DFT results

formula & space group & system & measured & theory & remark & result \\
\hline
In$_2$NP & P3m1, No. 156 & - & - & DFT (PBEsol) & - & lattice constant a 3.812 Å; lattice constant c 6.373 Å \\
TiWPd$_2$Si$_4$ & P4/mmm, No. 123 & Cu-on-Pd substitution (14-fold site), 1-in-8 replacement & - & DFT (PBEsol) & - & lattice constant a 4.117 Å; lattice constant c 6.497 Å; mean distance from the doped site to its 14 nearest neighbours 2.791 Å; change in volume per atom -0.375 % \\
η2-AlCu & - & Si-on-Al substitution (next to 6 Al and 6 Cu), 1-in-15 replacement & - & DFT (PBEsol) & - & lattice constant a 11.86 Å; lattice constant b 4.042 Å; lattice constant c 6.859 Å; mean distance from the doped site to its 12 nearest neighbours 2.656 Å; change in volume per atom -0.523 % \\
Sn$_3$Se$_2$S$_4$ & - & Al-on-Sn substitution (site 1 of 2) in a sheet, 1-in-12 replacement & - & DFT (PBE) & - & lattice constant a 6.429 Å; lattice constant b 11.23 Å; height between the outermost atoms 3.294 Å; mean distance from the doped site to its 6 nearest neighbours 2.522 Å; change in area per atom -1.542 % \\
Ru$_2$P & Fm$\bar{3}$m, No. 225 & Fe-on-Ru substitution, 1-in-16 replacement & - & DFT (PBEsol) & - & lattice constant a 5.480 Å; mean distance from the doped site to its 4 nearest neighbours 2.422 Å; change in volume per atom -0.557 % \\
Hf2Zr2C3N & R-3m & - & - & r2SCAN meta-GGA & - & lattice constant a 3.287 Å; lattice constant c 32.20 Å \\
MgZn2-type HfAl$_2$ & - & Sc-on-Hf substitution, 1-in-12 replacement & - & r2SCAN meta-GGA & - & lattice constant a 5.232 Å; lattice constant c 8.678 Å; mean distance from the doped site to its 16 nearest neighbours 3.125 Å; change in volume per atom 0.357 % \\
Sn2Ge5Si & P3m1 & Sb substituting for Sn (next to 1 Ge and 3 Si), 1 in 8 & - & DFT (PBE) & - & lattice constant a 4.223 Å; lattice constant c 13.75 Å; mean distance from the doped site to its 4 nearest neighbours 2.675 Å; change in volume per atom 0.444 % \\
MnP-type PtSi & - & Ge-on-Si substitution, Ge doping level: 6.25% & - & DFT (PBEsol) & - & lattice constant a 5.590 Å; lattice constant b 3.614 Å; lattice constant c 5.928 Å; mean distance from the doped site to its 8 nearest neighbours 2.653 Å; change in volume per atom 0.556 % \\
Mo$_6$PtAl & Pm$\bar{3}$, No. 200 & - & - & DFT (PBEsol) & - & lattice constant a 4.937 Å \\
Sb$_4$SSe$_3$I$_4$ & Pm, No. 6 & - & - & PBE+D3(BJ) & - & lattice constant a 8.587 Å; lattice constant b 4.096 Å; lattice constant c 10.32 Å \\
Ba$_3$GaN$_3$ & - & (0001) slab, thickness ≈ 8 Å, indices referred to the ordered cell & - & DFT (PBEsol) & - & lattice constant a 7.939 Å; mean distance to the nearest neighbour 2.233 Å; height between the outermost atoms 5.732 Å \\
Ta$_2$NbC$_2$ & R$\bar{3}$m, No. 166 & vanadium-on-Ta substitution, 1-in-14 replacement & - & DFT (PBE) & - & lattice constant a 3.146 Å; lattice constant c 22.40 Å; mean distance from the doped site to its 3 nearest neighbours 2.073 Å; change in volume per atom -0.811 % \\
Ge$_3$Si$_2$ & Cm, No. 8 & B-on-Si substitution (next to 3 Ge and 1 Si), B doping level: 12.5% & - & r2SCAN meta-GGA & - & lattice constant a 20.13 Å; lattice constant b 3.887 Å; lattice constant c 5.504 Å; mean distance from the doped site to its 4 nearest neighbours 2.115 Å; change in volume per atom -4.206 % \\
LaCu$_2$In & - & (110) slab, ~7 Å thick & - & DFT (PBEsol) & - & lattice constant a 4.791 Å; lattice constant b 6.775 Å; mean distance to the nearest neighbour 2.776 Å; height between the outermost atoms 4.971 Å \\
TiMoS$_4$ & P$\bar{6}$m2, No. 187 & I-on-S substitution (next to 3 Mo), 1-in-16 replacement & - & PBE+D3(BJ) & - & lattice constant a 3.233 Å; lattice constant c 11.98 Å; mean distance from the doped site to its 3 nearest neighbours 2.738 Å; change in volume per atom 2.039 % \\
ε-Ag$_3$Sn & - & - & a = 4.78, b = 5.968, c = 5.184 Å (diffraction, on the paper's own axes), density 9.83 g/cm³ (aged filings) & DFT (PBE) & - & lattice constant a 4.877 Å; lattice constant b 6.059 Å; lattice constant c 5.258 Å; density 9.454 g/cm³; mean distance to the nearest neighbour 2.985 Å; shortest distance between two atoms 2.980 Å \\
B1 ScN & - & C-on-N substitution, 1-in-16 replacement & - & DFT (PBEsol) & - & lattice constant a 4.483 Å; mean distance from the doped site to its 6 nearest neighbours 2.258 Å; change in volume per atom 0.716 % \\
TaW3S6Te2 & P3m1 & - & - & rev-vdW-DF2 & - & lattice constant a 3.263 Å; lattice constant c 25.83 Å \\
In2AlN3 & P3m1 & - & - & r2SCAN meta-GGA & - & lattice constant a 3.398 Å; lattice constant c 16.62 Å \\
rock-salt HfN & Fm$\bar{3}$m, No. 225 & - & a = 4.525 Å (rock-salt) & DFT (PBE) & - & lattice constant a 4.534 Å \\
SbVO$_4$ & I$\bar{4}$m2, No. 119 & - & SbVO4 (P42/mnm): density 5980 kg/m³ & DFT (PBEsol) & not the ground state & lattice constant a 3.889 Å; lattice constant c 9.858 Å; density 5.273 g/cm³; mean distance to the nearest neighbour 1.994 Å; shortest distance between two atoms 1.990 Å \\
Ti$_2$Rh$_3$Co$_3$ & P$\bar{4}$m2, No. 115 & Ni-on-Co substitution (next to 4 Co, 4 Rh and 4 Ti), Ni doping level: 16.7% & - & DFT (PBE) & - & lattice constant a 3.722 Å; lattice constant c 7.477 Å; mean distance from the doped site to its 12 nearest neighbours 2.608 Å; change in volume per atom 0.181 % \\
ScIn$_3$O$_6$ & R3, No. 146 & Cd-on-In substitution (site 2 of 3), Cd doping level: 16.7% & - & DFT (PBEsol) & - & lattice constant a 5.480 Å; lattice constant c 14.57 Å; mean distance from the doped site to its 6 nearest neighbours 2.278 Å; change in volume per atom 1.076 % \\